{"compound": "tetragonal Ti4N3", "space_group": "I4/mmm", "method": "linear response in r²SCAN", "EPC constant λ": 0.58}
{"compound": "α-molybdenum ditelluride", "method": "AMSET without the carriers' screening of phonons (r²SCAN's bands fitted to HSE06's, with spin-orbit coupling)", "fraction of electron scattering due to polar phonons in the pure crystal at 600 K [%]": 87, "ratio of the maximum n-type power factor along the best axis to the worst-axis power factor at the same carrier concentration (AMSET, 600 K)": 1.1, "AMSET power factor at 600 K and optimal electron doping along the most favourable axis [μW/(cm K²)]": 117.2, "electrical conductivity at an electron concentration of 10¹⁹ cm⁻³ and 600 K (AMSET) [S/cm]": 183, "μn from AMSET at 600 K and 10¹⁹ electrons/cm³ [cm²/Vs]": 114}
{"compound": "rhombohedral magnesium metagermanate (MgGeO3)", "space_group": "R3c", "method": "G0W0 from r²SCAN, with spin-orbit coupling where it matters, averaged at 300 K, over all directions", "average hole effective mass (G0W0) [m₀]": 2.51}
{"compound": "rock-salt strontium telluride", "space_group": "Fm-3m", "method": "r²SCAN", "calculated electronic band gap [eV]": 2.16, "measured": "smallest direct gap = 3.6 eV (optical spectroscopy)"}
{"compound": "NdB2C", "space_group": "Pbam", "method": "phonons alone in r²SCAN, at 300 K", "electron MFP at 300 K from r²SCAN [nm]": 7.7}
{"compound": "tetragonal AlMnSi", "space_group": "P4/mmm", "method": "r²SCAN+rVV10", "VB1–VB2 splitting at the VBM [eV]": 0.62, "smallest energy separation to the next band among states near the valence band maximum [eV]": 0.51, "energy separation between the VBM and the opposite-spin valence band edge [eV]": 0.00}
{"compound": "PtHfO4", "space_group": "Imma", "method": "r²SCAN", "E_hull (compound itself excluded from the hull) [meV/atom]": 49}
{"compound": "cubic TlRbCsAsTe3", "space_group": "P213", "method": "HSE06", "calculated minimum direct energy gap [eV]": 1.94}
{"compound": "tetragonal WCu2O4", "space_group": "I41/amd", "method": "r²SCAN+U", "bulk modulus [GPa]": 31}
{"compound": "CdIn2SiTe4", "space_group": "I-42m", "system": "(110) surface", "method": "r²SCAN", "remark": "may be polar", "surface energy per unit area [J/m2]": 0.32}
{"compound": "POBr", "space_group": "P212121", "system": "(100) surface", "method": "r²SCAN+rVV10", "ionisation energy [eV]": 6.68}
{"compound": "YThB5", "space_group": "Pnma", "method": "r²SCAN", "bulk modulus [GPa]": 140}
{"compound": "orthorhombic Al2TlRbO4", "space_group": "Pmn21", "method": "r²SCAN", "total magnetic moment per atom [μB per atom]": 0.00}
{"compound": "Mo2AlGe3", "space_group": "C2", "method": "r²SCAN", "modulus of rigidity [GPa]": 106, "Young's modulus [GPa]": 264}
{"compound": "monoclinic SiTeS", "space_group": "P21/c", "method": "r²SCAN+rVV10", "ΔHf [eV per atom]": -0.39}
{"compound": "hexagonal platinum(II) sulfide (PtS)", "space_group": "P6222", "system": "(11-20) slab", "method": "r²SCAN", "surface energy per unit area [J/m2]": 0.49}
{"compound": "NiFe2PdO6", "space_group": "R3", "method": "r²SCAN+U", "calculated density [g/cc]": 6.04, "E_hull (compound itself excluded from the hull) [meV/atom]": 37}
{"compound": "orthorhombic Cs5GeSbAs2", "space_group": "Pnma", "method": "HSE06", "volume [A^3/atom]": 42.3}
{"compound": "triclinic AlMn2Na5F12", "space_group": "P-1", "method": "r²SCAN+U", "modulus of rigidity [GPa]": 25, "Young's modulus [GPa]": 65}
{"compound": "ScCuSi2As4", "space_group": "I-4", "system": "(102) surface", "method": "r²SCAN", "remark": "may be polar", "surface energy per unit area [J/m2]": 0.69}
{"compound": "Heusler AlZrNi2", "method": "r²SCAN", "total magnetic moment per atom [μB per atom]": 0.00}
{"compound": "tetragonal Sn2Cu2CaTe4 (110) surface", "space_group": "I-4m2", "method": "r²SCAN+rVV10", "surface energy per unit area [J/m2]": 0.41}
{"compound": "cubic NaBaGeNbO6", "space_group": "F-43m", "system": "temperature: 300", "method": "Boltzmann equation in PET-MAD, on a structure that the potential relaxed and DFT didn't", "relative weight of the Wigner coherence term in κ_lat at 300 K (BTE with an ML interatomic potential) [%]": 6.00, "relative contribution of four-phonon processes to the scattering of heat-carrying modes at 300 K, from the Boltzmann transport equation with a machine-learned potential [%]": 11.0, "Λ at κ_cum/κL = 0.5 (MLP-based phonon BTE, 300 K) [nm]": 11.2, "a-axis lattice thermal conductivity at 300 K (BTE, machine-learned potential) [W/mK]": 9.12, "κL along b at 300 K (BTE, MLIP) [W/mK]": 9.12, "lattice thermal conductivity along [001] at 300 K obtained by solving the BTE with MLIP force constants [W/mK]": 9.12}
{"compound": "hexagonal AuCu4Ca (21-31) surface", "space_group": "P-6m2", "method": "r²SCAN", "surface energy per unit area [J/m2]": 1.27}